Simulation summary

Sc2O3 (#160), +0.5% uniaxial strain along [1-100] by DFT-PBEsol => lattice constant a 3.397 Å, lattice constant c 18.21 Å, density 3.791 g/cm³, mean distance to the nearest neighbour 2.041 Å, shortest distance from Sc to its first shell of neighbours 1.967 Å, longest distance from Sc to its first shell of neighbours 2.254 Å [observed: unstrained Sc2O3 (Ia-3): density 3.86 g/cm³ (calculated theoretical (pore-free) density)]
ordered W0.5Mo0.5N (#156) by DFT-PBE => lattice constant a 5.732 Å, lattice constant c 5.723 Å, density 12.55 g/cm³, mean distance to the nearest neighbour 2.161 Å
Lu2Co3Al5 (#72) by DFT-PBE => lattice constant a 9.487 Å, lattice constant b 12.50 Å, lattice constant c 5.407 Å
ReSTe (#187) by PBE+D3(BJ) => lattice constant a 3.305 Å, lattice constant c 12.71 Å, density 9.555 g/cm³, mean distance to the nearest neighbour 2.551 Å
kochkarite (PbBi4Te7) (P-3m1), +2.4% uniaxial strain along [11-20] by PBE+D3(BJ) => lattice constant a 4.423 Å, lattice constant c 23.65 Å, density 7.915 g/cm³, mean distance to the nearest neighbour 3.121 Å, shortest distance from Pb to its first shell of neighbours 3.211 Å, longest distance from Pb to its first shell of neighbours 3.221 Å [observed: unstrained PbBi4Te7 (kochkarite, P-3m1): density 7.89 g/cm³ (calculated from X-ray cell); unstrained PbBi4Te7 (trigonal, P-3m1): a = 4.423, c = 23.876 Å (XRD)]
HfWO5 (#31), -0.5% biaxial strain in the (010) plane by DFT (LDA) => lattice constant a 3.793 Å, lattice constant b 3.881 Å, lattice constant c 13.06 Å, density 7.642 g/cm³, mean distance to the nearest neighbour 1.882 Å, shortest distance from W to its first shell of neighbours 1.777 Å
Ni4SnBi12 (Im-3) by DFT-PBE => lattice constant a 9.706 Å
TmEuPd2Ge4 (#71) by PBE+U => lattice constant a 4.440 Å, lattice constant b 8.909 Å, lattice constant c 16.43 Å
TaMoTe4 (#187) by rev-vdW-DF2 => lattice constant a 3.606 Å, lattice constant c 13.89 Å, density 8.357 g/cm³, mean distance to the nearest neighbour 2.768 Å
MoCoSi (F-43m) by DFT-PBEsol => lattice constant a 5.491 Å, density 7.342 g/cm³, mean distance to the nearest neighbour 2.377 Å
Zn2Cd3Sn3O8 (#99), at 2 GPa by PBE+D3(BJ) => lattice constant a 3.973 Å, lattice constant c 14.96 Å, density 6.696 g/cm³, mean distance to the nearest neighbour 2.156 Å, shortest distance from Sn to its first shell of neighbours 2.207 Å, longest distance from Sn to its first shell of neighbours 2.322 Å
HfTaMoC3 (C2/c) by DFT-PBE => lattice constant a 5.514 Å, lattice constant b 9.525 Å, lattice constant c 5.501 Å, density 11.99 g/cm³, mean distance to the nearest neighbour 2.218 Å, β of the conventional cell 109.5 °
ordered GaP0.5Sb0.5 (#115) by DFT-PBE => lattice constant a 4.138 Å, lattice constant c 5.878 Å, density 4.820 g/cm³, mean distance to the nearest neighbour 2.496 Å, shortest distance from Sb to its first shell of neighbours 2.631 Å, longest distance from Sb to its first shell of neighbours 2.631 Å
KLuMn2F8 (#97) by PBE+U => lattice constant a 5.713 Å, lattice constant c 10.58 Å
Mo3Al8 (#12), -3% uniaxial strain along [010] by DFT-r2SCAN => lattice constant a 9.240 Å, lattice constant b 3.522 Å, lattice constant c 10.14 Å, density 5.164 g/cm³, mean distance to the nearest neighbour 2.601 Å, shortest distance from Mo to its first shell of neighbours 2.523 Å [observed: unstrained Mo3Al8 (monoclinic, C2/m): density 5.049 g/cm³ (phase stable above 1403 K, X-ray)]
ScPb2NbO6 (#25) by DFT-r2SCAN => lattice constant a 4.018 Å, lattice constant b 8.089 Å, lattice constant c 4.284 Å, density 7.731 g/cm³, mean distance to the nearest neighbour 2.040 Å, shortest distance from O to its first shell of neighbours 1.814 Å
Sr3Ca3Au2Hg2 (#38) by DFT-PBEsol => lattice constant a 4.306 Å, lattice constant b 11.79 Å, lattice constant c 11.95 Å, density 6.453 g/cm³, mean distance to the nearest neighbour 3.163 Å, shortest distance from Sr to its first shell of neighbours 3.216 Å
CoPtNi6Si4 (Pm), +0.8% uniaxial strain along [010] by DFT-PBE => lattice constant a 5.115 Å, lattice constant b 3.751 Å, lattice constant c 7.222 Å, density 8.611 g/cm³, mean distance to the nearest neighbour 2.327 Å, shortest distance from Co to its first shell of neighbours 2.319 Å
SrSb2Ta2O9 (#139), at 4 GPa by DFT-r2SCAN => lattice constant a 3.872 Å, lattice constant c 23.55 Å, density 7.873 g/cm³, mean distance to the nearest neighbour 2.075 Å, mean distance from the Sb site to its 4 nearest neighbours 2.223 Å
ordered Zr0.5Ti0.5N (#123) by DFT-PBEsol => lattice constant a 3.118 Å, lattice constant c 4.405 Å, density 6.479 g/cm³, mean distance to the nearest neighbour 2.203 Å
LaAlGe (I41md) by DFT-r2SCAN => lattice constant a 4.373 Å, lattice constant c 14.75 Å, density 5.617 g/cm³, mean distance to the nearest neighbour 2.737 Å [observed: a = 4.339, c = 14.821 Å (tetragonal, ordered alpha-ThSi2 derivative, single crystal, 300 K, powder XRD)]
Al5InTe3Se3, 2D form by DFT-r2SCAN => lattice constant a 3.973 Å, lattice constant b 20.61 Å, mean distance to the nearest neighbour 2.536 Å, height between the outermost atoms 5.234 Å, shortest distance from Te to its first shell of neighbours 2.639 Å, longest distance from Te to its first shell of neighbours 2.682 Å
Bi2Sb2SeS3Te2, 2D form by DFT-PBEsol => lattice constant a 8.147 Å, lattice constant b 14.10 Å, mean distance to the nearest neighbour 2.771 Å, height between the outermost atoms 7.328 Å
ordered Hf0.25Ti0.75O2 (#42), at 3 GPa by DFT-PBEsol => lattice constant a 6.021 Å, lattice constant b 14.10 Å, lattice constant c 14.35 Å, density 2.455 g/cm³, mean distance to the nearest neighbour 1.797 Å, mean distance from the Ti site to its 4 nearest neighbours 1.789 Å
Sc2GaIn3N6 (#8), -1% biaxial strain in the (100) plane by DFT-PBEsol => lattice constant a 14.13 Å, lattice constant b 3.191 Å, lattice constant c 6.310 Å, density 7.059 g/cm³, mean distance to the nearest neighbour 2.215 Å, shortest distance from In to its first shell of neighbours 2.236 Å
WTiV2O8 (#10), +3% uniaxial strain along [001] by DFT-PBE => lattice constant a 4.610 Å, lattice constant b 2.893 Å, lattice constant c 9.663 Å, density 5.947 g/cm³, mean distance to the nearest neighbour 1.942 Å, shortest distance from W to its first shell of neighbours 1.934 Å
Al2Cu (#164), +0.5% uniaxial strain along [1-100] by DFT-PBEsol => lattice constant a 2.858 Å, lattice constant c 6.158 Å, density 4.495 g/cm³, mean distance to the nearest neighbour 2.547 Å, shortest distance from Cu to its first shell of neighbours 2.547 Å, longest distance from Cu to its first shell of neighbours 2.858 Å [observed: unstrained Al2Cu (θ, I4/mcm): density 4.36 g/cm³]
Y2ScInN4 (#8), -2% biaxial strain in the (001) plane by DFT-PBEsol => lattice constant a 10.80 Å, lattice constant b 3.277 Å, lattice constant c 5.857 Å, density 6.375 g/cm³, mean distance to the nearest neighbour 2.264 Å, shortest distance from In to its first shell of neighbours 2.278 Å
WSiGe (#153), +0.75% uniaxial strain along [0001] by DFT-r2SCAN => lattice constant a 4.679 Å, lattice constant c 6.750 Å, density 11.08 g/cm³, mean distance to the nearest neighbour 2.619 Å, shortest distance from W to its first shell of neighbours 2.621 Å, longest distance from W to its first shell of neighbours 2.739 Å
Cu2In3 (#12) by DFT-PBEsol => lattice constant a 5.598 Å, lattice constant b 3.208 Å, lattice constant c 10.70 Å, density 8.267 g/cm³, mean distance to the nearest neighbour 2.711 Å, β of the conventional cell 99.77 °
Rh2P (#225) by DFT-PBE => lattice constant a 5.543 Å, density 9.235 g/cm³, mean distance to the nearest neighbour 2.400 Å [observed: a = 5.51 Å (fluorite type), density 9.13 g/cm³ (cubic)]
Ta2CrN3 (#187), at 4 GPa by DFT (LDA) (remark: doubtful) => lattice constant a 2.841 Å, lattice constant c 8.163 Å, density 13.27 g/cm³, mean distance to the nearest neighbour 2.113 Å, mean distance from the Cr site to its 6 nearest neighbours 2.067 Å